First-principles data

Sr2CdH6 in Fm-3m / r2SCAN meta-GGA / crystal density 4.153 g/cm³ / average nearest-neighbor distance 2.147 Å / length of lattice vector a 7.773 Å / mean distance between the strontium site and the 12 closest atoms 2.749 Å
BaAu3Ga2 in P6/mmm, #191 / DFT (PBEsol) / crystal density 11.36 g/cm³ / average nearest-neighbor distance 2.786 Å / length of lattice vector a 6.114 Å / unit-cell edge length c 3.919 Å / mean distance between the gold site and the 8 closest atoms 2.847 Å
K4ZnBi2 in R-3m / r2SCAN meta-GGA / crystal density 3.384 g/cm³ / average nearest-neighbor distance 3.176 Å / length of lattice vector a 6.089 Å / unit-cell edge length c 29.33 Å / mean nearest-neighbour distance of Bi 2.549 Å
InGe in Fd-3m, #227 / r2SCAN meta-GGA / crystal density 6.893 g/cm³ / average nearest-neighbor distance 3.084 Å / length of lattice vector a 7.122 Å / mean distance between the germanium site and the 8 closest atoms 3.084 Å
ordered ZrSe1.5Te0.5 in P-6m2, #187 / r²SCAN+rVV10 / crystal density 5.622 g/cm³ / average nearest-neighbor distance 2.764 Å / length of lattice vector a 3.747 Å / unit-cell edge length c 26.57 Å / mean distance between the zirconium site and the 6 closest atoms 2.765 Å
Cd6MgTe7 in R3m / r2SCAN meta-GGA / crystal density 5.387 g/cm³ / average nearest-neighbor distance 2.830 Å / length of lattice vector a 4.630 Å / unit-cell edge length c 79.29 Å / mean distance between the magnesium site and the 4 closest atoms 2.809 Å
CoPt7 in I4/mmm / r2SCAN meta-GGA / crystal density 19.83 g/cm³ / average nearest-neighbor distance 2.728 Å / length of lattice vector a 3.894 Å / unit-cell edge length c 15.73 Å / mean distance between the platinum site and the 12 closest atoms 2.768 Å
GeHf2C3 in P3m1, #156 / r2SCAN meta-GGA / crystal density 8.797 g/cm³ / average nearest-neighbor distance 2.084 Å / length of lattice vector a 3.451 Å / unit-cell edge length c 17.05 Å / mean distance between the hafnium site and the 4 closest atoms 2.148 Å
Ti3Nb3Pt2 in Pmm2, #25 / r2SCAN meta-GGA / crystal density 10.18 g/cm³ / average nearest-neighbor distance 2.614 Å / length of lattice vector a 5.106 Å / b lattice parameter 5.110 Å / unit-cell edge length c 5.082 Å / mean distance between the titanium site and the 14 closest atoms 2.961 Å
PtMoTe4 in P-6m2, #187 / r²SCAN+rVV10 / crystal density 8.561 g/cm³ / average nearest-neighbor distance 2.719 Å / length of lattice vector a 3.660 Å / unit-cell edge length c 13.40 Å / mean distance between the platinum site and the 6 closest atoms 2.692 Å
MnCo2InGa2 in I4/mmm / DFT (PBEsol) / crystal density 9.044 g/cm³ / average nearest-neighbor distance 2.538 Å / length of lattice vector a 3.996 Å / unit-cell edge length c 19.64 Å / mean interatomic distance between gallium and its 8 nearest neighbouring atoms 2.553 Å / mean interatomic distance between indium and its 8 nearest neighbouring atoms 2.654 Å
NaYRuH6 in F-43m, #216 / r2SCAN meta-GGA / crystal density 4.253 g/cm³ / average nearest-neighbor distance 1.869 Å / length of lattice vector a 6.994 Å / mean distance between the sodium site and the 12 closest atoms 2.473 Å
CoSi2 in Cmce / r2SCAN meta-GGA / crystal density 5.213 g/cm³ / average nearest-neighbor distance 2.322 Å / length of lattice vector a 10.33 Å / b lattice parameter 5.325 Å / unit-cell edge length c 5.331 Å / mean distance between the cobalt site and the 9 closest atoms 2.348 Å [experiment: CoSi2 (cubic, Fm-3m): density 4.95 g/cm³]
ZrPbO4 in I4_1/a, #88 / r2SCAN meta-GGA / crystal density 8.243 g/cm³ / average nearest-neighbor distance 2.096 Å / length of lattice vector a 5.209 Å / unit-cell edge length c 10.76 Å / mean distance between the lead site and the 4 closest atoms 2.089 Å
GeVCSn in Cc, #9, at 5 GPa / r2SCAN meta-GGA / crystal density 6.972 g/cm³ / average nearest-neighbor distance 2.032 Å / mean distance between the vanadium site and the 2 closest atoms 1.927 Å
Sc2IrCo in Fm-3m, #225 / r2SCAN meta-GGA / crystal density 8.712 g/cm³ / average nearest-neighbor distance 2.764 Å / length of lattice vector a 6.383 Å / mean distance between the cobalt site and the 8 closest atoms 2.764 Å
MgCu5 in Cmmm, #65 / r2SCAN meta-GGA / crystal density 7.627 g/cm³ / average nearest-neighbor distance 2.545 Å / length of lattice vector a 3.691 Å / b lattice parameter 10.89 Å / unit-cell edge length c 3.704 Å / mean distance between the copper site and the 12 closest atoms 2.594 Å
RhPt in Pm-3m, #221 / r2SCAN meta-GGA / crystal density 16.71 g/cm³ / average nearest-neighbor distance 2.679 Å / length of lattice vector a 3.094 Å / mean distance between the platinum site and the 8 closest atoms 2.679 Å
KGaPH in P3m1, #156 / r2SCAN meta-GGA / crystal density 2.936 g/cm³ / average nearest-neighbor distance 2.055 Å / length of lattice vector a 3.922 Å / unit-cell edge length c 5.980 Å / mean distance between the potassium site and the 3 closest atoms 2.560 Å
ordered Ga0.6In0.4As0.8Sb0.2 in Cm, #8 / r2SCAN meta-GGA / crystal density 5.471 g/cm³ / average nearest-neighbor distance 2.511 Å / length of lattice vector a 13.84 Å / b lattice parameter 4.196 Å / unit-cell edge length c 10.29 Å / conventional unit-cell parameter β 119.0 °
SrPt4Ag in F-43m, #216 / r2SCAN meta-GGA / crystal density 14.59 g/cm³ / average nearest-neighbor distance 2.848 Å / length of lattice vector a 7.630 Å / mean interatomic distance between platinum and its 6 nearest neighbouring atoms 2.698 Å
Ti4PtAg in Cmmm / r2SCAN meta-GGA / crystal density 8.344 g/cm³ / average nearest-neighbor distance 2.772 Å / length of lattice vector a 4.391 Å / b lattice parameter 10.21 Å / unit-cell edge length c 4.390 Å / mean distance between the platinum site and the 12 closest atoms 2.884 Å
HfPdCuGe2 in I-4m2 / r2SCAN meta-GGA / crystal density 10.29 g/cm³ / average nearest-neighbor distance 2.520 Å / length of lattice vector a 3.840 Å / unit-cell edge length c 10.80 Å / mean distance between the germanium site and the 5 closest atoms 2.431 Å
Hg2As3Br in C2/c, #15 / r2SCAN meta-GGA / crystal density 7.481 g/cm³ / average nearest-neighbor distance 2.600 Å / length of lattice vector a 8.188 Å / b lattice parameter 9.368 Å / unit-cell edge length c 8.262 Å / conventional unit-cell parameter β 98.58 ° [experiment: a = 8.091, b = 9.3, c = 8.108 Å (on the paper's own axes)]
TiRhAg in C2/c, #15 / r2SCAN meta-GGA / crystal density 9.236 g/cm³ / average nearest-neighbor distance 2.597 Å / length of lattice vector a 4.940 Å / b lattice parameter 8.224 Å / unit-cell edge length c 4.886 Å / conventional unit-cell parameter β 110.4 °
Zr5Ir in Cmmm, #65 / r2SCAN meta-GGA / crystal density 8.712 g/cm³ / average nearest-neighbor distance 2.919 Å / length of lattice vector a 4.900 Å / b lattice parameter 10.32 Å / unit-cell edge length c 4.889 Å / mean distance between the zirconium site and the 8 closest atoms 3.007 Å
Na2LiBi in P6_3/mmc, #194 / DFT (PBEsol) / crystal density 4.038 g/cm³ / average nearest-neighbor distance 3.061 Å / length of lattice vector a 5.048 Å / unit-cell edge length c 9.761 Å / mean distance between the bismuth site and the 11 closest atoms 3.205 Å
Ca2MgCo2 in Immm / DFT (PBEsol) / crystal density 3.718 g/cm³ / average nearest-neighbor distance 2.644 Å / length of lattice vector a 4.402 Å / b lattice parameter 5.047 Å / unit-cell edge length c 8.939 Å / mean distance between the cobalt site and the 3 closest atoms 2.499 Å
Hg3S2Te in I-4m2, #119 / r2SCAN meta-GGA / crystal density 7.543 g/cm³ / average nearest-neighbor distance 2.632 Å / length of lattice vector a 4.376 Å / unit-cell edge length c 18.24 Å / mean distance between the mercury site and the 4 closest atoms 2.668 Å
KSc2FeO6 in R-3, #148 / DFT (PBEsol) / crystal density 3.677 g/cm³ / average nearest-neighbor distance 1.967 Å / length of lattice vector a 5.628 Å / unit-cell edge length c 13.87 Å / mean distance between the scandium site and the 6 closest atoms 2.109 Å
Fe2P2O7 in C2/m, #12 / DFT (PBEsol) / crystal density 3.960 g/cm³ / average nearest-neighbor distance 1.625 Å / length of lattice vector a 6.497 Å / b lattice parameter 7.956 Å / unit-cell edge length c 4.719 Å / conventional unit-cell parameter β 100.8 °
RbHI2 in C2/c, #15 / r²SCAN+rVV10 / crystal density 3.489 g/cm³ / average nearest-neighbor distance 2.236 Å / length of lattice vector a 11.20 Å / b lattice parameter 6.025 Å / unit-cell edge length c 10.72 Å / conventional unit-cell parameter β 116.5 °